Calculations on neutral Se on the Te site (site 3 of 3) in a sheet of BiSb3Se3Te3 (20 atoms per supercell) with r²SCAN+D4 (remark: doubtful) yield an E_vac − E_VBM of 5.18 eV.

With PBE, we obtain for the (11-20) face of rhombohedral NiAgAl2 (space group No. 166) (5.6-Å-thick slab) a D(E) averaged from about 0.2 eV below to about 0.2 eV above EF of 0.546 states/eV per atom.

Calculations on rhombohedral Mg2CdZnO4 (space group No. 160) with PBE yield a single-crystal elastic constant C13 of 86.46 GPa, a single-crystal elastic constant C33 of 283.2 GPa, a single-crystal elastic constant C44 of 61.26 GPa, a polycrystalline Poisson's ratio ν (Hill average) of 0.292, an isotropic aggregate VP of 6.547 km s⁻¹ and a transverse acoustic velocity vT in polycrystalline form of 3.546 km s⁻¹.

With PBE, we obtain for the (110) surface of CaMgGe (space group F-43m) (4.8 Å film) an E_surf of 0.63 J/m2.

Calculations on tetragonal HgGa2Te4 (space group No. 121) with PBEsol yield a volume per atom of 31.0 Å³ per atom.

Calculations on the (010) face of monoclinic TaNbAsP (space group No. 7) (4.8-Å-thick slab) with r2SCAN yield an average nearest-neighbor distance ⟨dNN⟩ of 2.518 Å, a distance between the top and bottom atomic planes of the slab of 4.098 Å and a minimum nearest-neighbour distance of 2.422 Å.

Calculations on a Ru dopant on a Ni site (site 1 of 2) in orthorhombic CoNi3Si8 (space group No. 65) (substitution level 1/6) with PBEsol yield a D(E) averaged from about 0.4 eV below to about 0.4 eV above EF of 0.223 states/eV per atom.

Calculations on the neutral O vacancy (next to 1 Ir and 1 Mo) in orthorhombic IrMoO5 (space group No. 38) (+1.2% biaxial strain in the (001) plane of the ordered structure, 28-atom supercell, referenced to the pure elements) with PBEsol yield a defect formation energy of 3.49 eV.

Calculations on an O dopant on a F site in alpha-FeF3 (substitution level 1/24) with PBEsol (remark: not the ground state; doubtful: the moment doesn't fit the electron count, so bands are partly filled on this k-mesh) yield a theoretical HOMO-LUMO gap of 0.000 eV.

Calculations on tetragonal LiGaO2 (space group No. 92) with MACE-MPA-0 (machine-learned potential) yield a volume per atom of 11.7 Å³ per atom. Experiment gives LiGaO2 (Pna21) a volume of 10.75 Å³/atom (diffraction).

Calculations on a Ta dopant on a Hf site in tetragonal HfZrSi2O8 (space group No. 119) (substitution level 1/4) with PBE yield a net spin magnetization integrated over the cell of 1 μB.

Calculations on the (11-20) face of trigonal Al2CS (space group No. 156) (5.2-Å-thick slab) with PBE yield an E_vac − E_VBM of 4.53 eV.

With PBE, we obtain for an Au dopant on a Cu site in tetragonal Be8Cu2MgCd (space group No. 115) (substitution level 1/8) a D(E) averaged from about 0.4 eV below to about 0.4 eV above EF of 0.175 states/eV per atom.

With vdW-DF-cx, we obtain for a two-dimensional (2D) nanosheet of In2SSe2 (remark: doubtful) an electron affinity (EA) of 5.42 eV.

With PBEsol, we obtain for the (001) face of MnP-type PdSi (space group No. 62) (9.1-Å-thick slab) a D(E) averaged from about 0.2 eV below to about 0.2 eV above EF of 0.453 states/eV per atom.

With rev-vdW-DF2, we obtain for the (11-20) face of hexagonal Nb2MoCN2 (space group No. 187) (4.4-Å-thick slab) a work function φ of 4.19 eV.